Calculated properties

When InSc<sub>2</sub>Y<sub>2</sub>N<sub>5</sub> [Immm] is calculated with PET-OMAD-S (machine-learned potential), the lowest zone-center optical phonon frequency (negative if imaginary) is 87.97 cm^-1.
When HgCu<sub>2</sub>Zr [Fm-3m] is calculated with DFT (PBEsol), the E<sub>form</sub> is -0.20 eV atom⁻¹.
We ran r2SCAN meta-GGA on BaAs<sub>3</sub> [C2/m] and found that its unit-cell edge length a is 10.22 Å, its cell length b is 7.838 Å, its lattice parameter c is 6.101 Å, its crystallographic density D<sub>x</sub> is 5.358 g/cm³, its average distance from each atom to its closest neighbor is 2.659 Å and its cell angle beta (conventional cell) is 113.3 °. Experimentally, it has a = 10.162 Å (quoted crystal data, on the paper's own axes).
We ran SevenNet-0 (machine-learned potential) on SnLiP [R-3m] and found that its lowest zone-center optical phonon frequency (negative if imaginary) is 42.40 cm^-1.
When YGa4ScN6 [P3m1] is calculated with r2SCAN meta-GGA, the crystallographic density D<sub>x</sub> is 5.321 g/cm³, the average distance from each atom to its closest neighbor is 1.989 Å, the unit-cell edge length a is 3.315 Å, the lattice parameter c is 16.30 Å and the average distance from the Sc site to its 4 nearest neighbors is 2.078 Å.
When Ca2LaTaO6 [R-3] is calculated with DFT (PBEsol), the lowest zone-center optical phonon frequency (negative if imaginary) is 117.1 cm^-1, the average high-frequency dielectric constant is 4.435, the average lattice thermal conductivity at room temperature is 3.487 W/(m K), the phonon thermal conductivity κ<sub>ph</sub> in the plane normal to c at room temperature is 3.519 W/(m K), the c-axis lattice thermal conductivity at room temperature is 3.425 W/(m K) and the Tr(κ<sub>L</sub>)/3 at room temperature with zero isotopic mass variance is 3.490 W/(m K).
We ran TM on RuZr<sub>2</sub>Mg<sub>3</sub> [P4/mmm] and found that its electronic DOS in a window of about ±0.2 eV centered on the Fermi energy is 0.920 states/eV per atom.
When ZrWS4 [P2/m] is calculated with r2SCAN+D3(BJ), the electronic DOS in a window of about ±0.2 eV centered on the Fermi energy is 0.526 states/eV per atom.
When Al<sub>2</sub>Ga<sub>4</sub>As<sub>5</sub>Sb [P3m1] is calculated with DFT-LDA (remark: doubtful: it includes the strain energy of another functional's geometry), the E<sub>form</sub> is -0.28 eV atom⁻¹.
We ran r2SCAN meta-GGA on Y<sub>4</sub>NS<sub>3</sub> [Cmmm] and found that its resistivity ρ at 300 K is 39.2 uOhm cm.
We ran r2SCAN+D4 on GaZn<sub>2</sub>PN<sub>4</sub> [I-4] (+2% biaxial strain in the (001) plane) and found that its atomic volume is 10.7 A^3/atom.
When MgBa<sub>2</sub>Te<sub>2</sub>I<sub>2</sub> [I4/mmm] is calculated with DFT (PBEsol), the m<sub>h</sub>* (harmonic average over directions) is 0.613 m_e, the polycrystalline shear modulus in the Voigt-Reuss-Hill approximation is 7.70 GPa, the VRH Young's modulus is 21.15 GPa, the stiffness matrix element C11 is 52.44 GPa and the stiffness matrix element C12 is 13.92 GPa.
When Sn7Ge4Si [P3m1] (+2.4% biaxial strain in the (0001) plane) is calculated with r2SCAN meta-GGA, the atomic volume is 30.8 A^3/atom.
We ran DFT (PBEsol) on In<sub>3</sub>Al<sub>2</sub>P<sub>4</sub>Bi [R3m] and found that its stiffness matrix element C44 is 26.77 GPa, its polycrystalline Poisson's ratio ν (Hill average) is 0.298, its longitudinal sound velocity v<sub>l</sub> (polycrystalline) is 4.626 km s⁻¹, its transverse sound velocity v<sub>t</sub> of the polycrystalline aggregate is 2.480 km s⁻¹ and its elastic Debye temperature θ<sub>D</sub> is 280.1 K.
When WBaSe<sub>4</sub> [I4<sub>1</sub>/amd] is calculated with DD-RSH-CAM, the theoretical E<sub>g</sub>^dir is 2.258 eV.
We ran r2SCAN meta-GGA on gadolinium orthovanadate [P4/nbm] and found that its maximum local spin moment is 6.944 μ_B.
We ran DFT (PBEsol) on Sn<sub>2</sub>Li<sub>2</sub>AgCsS<sub>4</sub> [Cm] (on the lattice of CsKLi2Sn2S4) (remark: without LO-TO splitting) and found that its highest-frequency Γ mode without LO–TO splitting is 481 cm^-1.
When RhLi<sub>2</sub>CsCl<sub>6</sub> [R-3] is calculated with DFT (PBEsol), the stiffness matrix element C33 is 28.53 GPa, the stiffness matrix element C44 is 4.88 GPa, the polycrystalline Poisson's ratio ν (Hill average) is 0.286, the longitudinal sound velocity v<sub>l</sub> (polycrystalline) is 3.129 km s⁻¹, the transverse sound velocity v<sub>t</sub> of the polycrystalline aggregate is 1.712 km s⁻¹ and the elastic Debye temperature θ<sub>D</sub> is 190.6 K.
When alpha-elemental boron (+2.25% uniaxial strain along [11-20], other dimensions held) is calculated with r2SCAN meta-GGA, the total (electronic + ionic) dielectric constant is 9.2. As measured, unstrained B (β-rhombohedral, R-3m) has a static permittivity of 10.6.
When Ge3SeTe2 [P3m1] is calculated with CHGNet 0.3.0 (machine-learned potential), the atomic volume is 26.0 A^3/atom.
We ran DFT (PBEsol) on IrScLiP [F-43m] and found that its polycrystalline shear modulus in the Voigt-Reuss-Hill approximation is 55.84 GPa, its VRH Young's modulus is 148.6 GPa, its stiffness matrix element C11 is 193.6 GPa, its stiffness matrix element C12 is 121.9 GPa and its stiffness matrix element C44 is 75.16 GPa.
When SnSc<sub>2</sub>Sb [R-3m] (on the lattice of Sc2SnAs) is calculated with r2SCAN meta-GGA, the electronic DOS in a window of about ±0.2 eV centered on the Fermi energy is 0.328 states/eV per atom and the average electron speed at the Fermi level is 6.558 10⁵ m/s.
When TiBi<sub>2</sub>ZnO<sub>6</sub> [R3] is calculated with r2SCAN+D3(BJ)-ATM, the lowest zone-center optical phonon frequency (negative if imaginary) is 84.89 cm^-1, the average high-frequency dielectric constant is 6.111, the mean long-wavelength refractive index is 2.472 and the birefringence Δn (n<sub>e</sub> − n<sub>o</sub>) is -0.140.
We ran HSE06 hybrid DFT on Al<sub>2</sub>NiPt [I-4m2] (remark: doubtful: it includes the strain energy of another functional's geometry) and found that its E<sub>form</sub> is -0.89 eV atom⁻¹.
When Au<sub>2</sub>SiS<sub>3</sub> [Cmc2<sub>1</sub>] is calculated with r2SCAN+D3(BJ)-ATM (remark: without LO-TO splitting), the highest-frequency Γ mode without LO–TO splitting is 544 cm^-1.
When rock salt cadmium(II) sulfide [Fm-3m] is calculated with PBEsol on HSE06 bands with spin–orbit coupling (remark: doubtful), the directionally averaged hole mobility at room temperature is 26.21 cm² V⁻¹ s⁻¹, the μ<sub>h</sub> along the stress axis at room temperature is 26.21 cm² V⁻¹ s⁻¹ and the mean transverse hole mobility μ<sub>h</sub> (⊥ loading axis, T = 300 K) is 26.21 cm² V⁻¹ s⁻¹. As measured, CdS (hexagonal, P63mc) has a hole mobility of 50 cm²/(V s) (300 K, highest reported).
When Zn4SeS2Te [I-4] is calculated with r2SCAN meta-GGA, the average high-frequency dielectric constant is 6.346, the mean long-wavelength refractive index is 2.519 and the birefringence Δn (n<sub>e</sub> − n<sub>o</sub>) is 0.012.
We ran HSE06+BSE on scheelite-type BaWO4 [I41/a] (+3.6% shear strain between [110] and [001]) and found that its binding energy E<sub>bind</sub> of the lowest momentum-direct exciton is 2.073 eV, its E<sub>X</sub> (lowest bright state) is 4.721 eV and its n(589 nm) with excitonic effects is 1.915. As measured, unstrained BaWO4 (I41/a) has a refractive index of 1.84.
When InNb<sub>5</sub> [P4/mmm] (+3.6% biaxial strain in the (001) plane, other dimensions held) is calculated with PET-OMat-S (machine-learned potential), the strain-induced change in total energy is 45.57 meV atom⁻¹ and the mean biaxial stress (tension positive) is 9.884 GPa.
When Sc<sub>2</sub>S<sub>2</sub>Se [Immm] (+1% uniaxial strain along [001]) is calculated with DFT-LDA, the theoretical E<sub>gap</sub> is 0.86 eV.
When La<sub>4</sub>Mg<sub>5</sub>Ca [P2/m] is calculated with DFT (PBEsol), the E<sub>form</sub> is 0.02 eV atom⁻¹.
When Cs<sub>2</sub>SCl<sub>6</sub> [Fm-3m] is calculated with WC, the stiffness matrix element C44 is 7.26 GPa, the polycrystalline Poisson's ratio ν (Hill average) is 0.251, the longitudinal sound velocity v<sub>l</sub> (polycrystalline) is 2.438 km s⁻¹, the transverse sound velocity v<sub>t</sub> of the polycrystalline aggregate is 1.406 km s⁻¹ and the elastic Debye temperature θ<sub>D</sub> is 150.6 K.